DFT (PBEsol) run on Li2SbNbO6 (#148), under uniaxial strain of -1% in the [11-20] direction finished: computed energy gap = 2.9 eV
DFT (PBEsol) run on Mo2WTa2 (#69), under uniaxial strain of +0.8% in the [001] direction finished: V/N = 16 Å^3/atom
SCAN run on BiAlSr2O6 (#123) (remark: doubtful) finished: electronic DOS in a window of about ±0.2 eV centered on the Fermi energy = 0.047 states/eV per atom
PBE+U run on SnV2PbO7 (#46) finished: net spin moment = 0.0 μ_B/atom
HSE06@PBE run on Al3PAs2 (#119), under uniaxial strain of -0.75% in the [100] direction finished: computed energy gap = 2.1 eV
r2SCAN0 run on Zn2MgO3 (#156) finished: computed lowest direct bandgap = 3.922 eV [experimental value: Zn2MgO3 (alloy, P63mc): band gap 3.99 eV (film, optical transmission)]
DFT (PBE) run on ordered CdSe0.4Te0.6 (#8) finished: V/N = 34 Å^3/atom
DFT (PBE) run on SnAl2MgO6 (#155) finished: V/N = 10 Å^3/atom
DFT (PBEsol) run on MoV2TaO6 (#146), under uniaxial strain of +0.5% in the [0001] direction finished: electronic DOS in a window of about ±0.2 eV centered on the Fermi energy = 0.404 states/eV per atom, spin polarisation near the Fermi level = 75.16 %, maximum site-projected spin moment = 1.479 Bohr magnetons
PET-MAD-S 1.6 (machine-learned potential) run on ordered Sn0.25Si0.75C (#25) (remark: without LO-TO splitting) finished: ω_max(Γ) = 853 cm-1
DFT (PBEsol) run on Y2GaBSb4 (#6) finished: mean first-shell distance at the Sb site = 2.434 angstrom
DFT (PBE) run on NbV2TiO8 (#6), [010]–[100] shear strain: +4.5% (remark: doubtful: the cells may differ in a second way, such as a distortion that only some of them made, so their differences needn't come from the stated change) finished: distance from titanium to the closest atom in its first coordination shell = 1.878 angstrom, first-shell Ti bond distance (max.) = 1.976 angstrom
PET-OMAD-S (machine-learned potential) run on ordered GeS0.75Te0.25 (#166) finished: bulk modulus = 65 GPa
PBE+U run on Sn2Sm2Eu3Ge8 (#164) finished: unit-cell parameter a = 4.295 angstrom, unit-cell parameter c = 24.33 angstrom
DFT-LDA run on zinc blende gallium nitride (#216), +1.2% (001) biaxial strain finished: V/N = 11 Å^3/atom [experimental value: unstrained GaN (P63mc): volume 11.52 Å³/atom (diffraction)]
SCAN run on β-antimony telluride (remark: doubtful: it includes the strain energy of another functional's geometry) finished: formation energy per atom = 0.0 eV per atom [experimental value: Sb2Te3 (rhombohedral, R-3m): formation enthalpy -56.5 kJ/mol (298 K)]
DFT (PBE) run on HfTa4C5 (Immm), +1% uniaxial strain along [001] finished: V/N = 12 Å^3/atom
DFT (PBEsol) run on tetragonal tungsten disilicide (#139), under uniaxial strain of -1% in the [100] direction (remark: without LO-TO splitting) finished: ω_max(Γ) = 450 cm-1 [experimental value: WSi2 (I4/mmm): highest zone-centre phonon 450 cm⁻¹ (film, Raman scattering)]
MACE-MPA-0 (machine-learned potential) run on Co6TiTa (#187) finished: formation energy per atom = -0.2 eV per atom
DFT (PBEsol) run on NaBiF6 (Fm-3m) finished: calculated density = 3.562 g/cm^3, mean nearest-neighbor separation = 2.052 angstrom, unit-cell parameter a = 8.641 angstrom, average of the 6 shortest interatomic distances from the Bi site = 2.016 angstrom
PET-OMAD-S+D3(BJ) (machine-learned potential) run on Al2SeS (R3m) (remark: without LO-TO splitting) finished: ω_max(Γ) = 481 cm-1
DFT (PBEsol) run on K3CoF6 (potassium hexafluorocobaltate(III)) (#225), +3% (001) biaxial strain finished: V/N = 17 Å^3/atom
DFT-LDA run on SiGe (P-3m1) finished: modulus of rigidity (Hill average) = 58.79 GPa, modulus of elasticity (Hill average) = 143.4 GPa, second-order elastic constant C11 = 172.9 GPa, second-order elastic constant C12 = 51.03 GPa, second-order elastic constant C13 = 30.03 GPa, second-order elastic constant C33 = 200.2 GPa
DFT-LDA run on ordered In0.75Ga0.25Se0.5S0.5 (#156), -1.2% (0001) biaxial strain finished: computed lowest direct bandgap = 0.726 eV